Computed values

When trigonal GaAlSb2 (P3m1) is calculated with PBEsol, the volume per atom is 29.0 A^3/atom.
We ran r2SCAN on ZrZn3 (Pm-3m) and found that its volume per atom is 16.4 A^3/atom.
We ran PBE on orthorhombic PtSi2C2Sn (Imm2) (uniaxial strain ∥ [100]: +1%) and found that its volume per atom is 14.5 A^3/atom.
We ran PET-MAD-S 1.6+D3(BJ) (machine-learned potential) on rhombohedral PbSnSb2 (R3m) (2 GPa) and found that its volume per atom is 37.4 A^3/atom.
We ran PET-MAD-S 1.6 (machine-learned potential) on HfTi3O8 (Immm) (+3.6% biaxial strain in the (001) plane) and found that its volume per atom is 11.6 A^3/atom.
We ran PBE on Sc2YN3 (I4/mmm) and found that its volume per atom is 12.7 A^3/atom.
When orthorhombic FeVO4 (Cmmm) is calculated with MACE-MPA-0 (machine-learned potential) (remark: not the ground state), the volume per atom is 10.5 A^3/atom. Measurements on FeVO4 (Cmcm) find a volume of 11.86 Å³/atom (diffraction).
We ran LAK on NaFeMnO4 (Imma) and found that its volume per atom is 11.2 A^3/atom.
We ran PET-MAD-S 1.6 (machine-learned potential) on β-CoAl (uniaxial strain ∥ [001]: +2.25%) and found that its volume per atom is 11.4 A^3/atom.
When orthorhombic TiSiO4 (Cmmm) (-2% biaxial strain parallel to (001)) is calculated with MACE-MPA-0+D3(BJ) (machine-learned potential), the volume per atom is 8.9 A^3/atom.
When trigonal Rb2AgI3 (P-3m1) is calculated with MACE-MPA-0 (machine-learned potential), the volume per atom is 42.4 A^3/atom. Experimentally, Rb2AgI3 (Pnma) has a volume of 41.90 Å³/atom (diffraction).
When Pb5Zr3Ti2O15 (R3m) (-2.4% biaxial strain in the (0001) plane) is calculated with PBE, the volume per atom is 13.7 A^3/atom.
We ran LAK on tetragonal Hf2SnSiO8 (I-4m2) and found that its volume per atom is 12.0 A^3/atom.
When monoclinic MgCd2ZnO4 (Pm) is calculated with MACE-MPA-0 (machine-learned potential), the volume per atom is 14.4 A^3/atom.
When NiAs-type NiBi is calculated with SevenNet-l3i5 (machine-learned potential), the volume per atom is 19.8 A^3/atom.
We ran PBE on monoclinic SiGe2N4 (P2_1/m) and found that its volume per atom is 12.0 A^3/atom.
When cubic BaTiO3 (uniaxial strain ∥ [111]: +2%) is calculated with PBE, the volume per atom is 13.3 A^3/atom. When unstrained BaTiO3 (Pm-3m) is measured, the volume is 12.86 Å³/atom (diffraction).
When rhombohedral HgZnSSe (R3m) (+1% biaxial strain parallel to (0001)) is calculated with CHGNet 0.3.0 (machine-learned potential), the volume per atom is 25.1 A^3/atom.
When trigonal AgAlTe2 (P-3m1) (-1.5% biaxial strain parallel to (0001)) is calculated with PET-OMat-S (machine-learned potential), the volume per atom is 25.1 A^3/atom. Experimentally, unstrained AgAlTe2 (I-42d) has a volume of 29.31 Å³/atom (diffraction).
We ran PBE on orthorhombic PdNiGe2 (Pmn2_1) and found that its volume per atom is 15.2 A^3/atom.
We ran PET-MAD-S 1.6 (machine-learned potential) on Ga5AlSb6 (P3m1) and found that its volume per atom is 29.0 A^3/atom.
When Ag2InAlO4 (P-1) (C2/m order) is calculated with LDA, the volume per atom is 12.5 A^3/atom.
When orthorhombic InAlAsSb (Pmm2) (+0.75% biaxial strain parallel to (100)) is calculated with SevenNet-0+D3(BJ) (machine-learned potential), the volume per atom is 28.8 A^3/atom.
We ran PET-OMat-S (machine-learned potential) on In2Ga2PAs3 (Pm) (-2.4% biaxial strain in the (001) plane) and found that its volume per atom is 24.9 A^3/atom.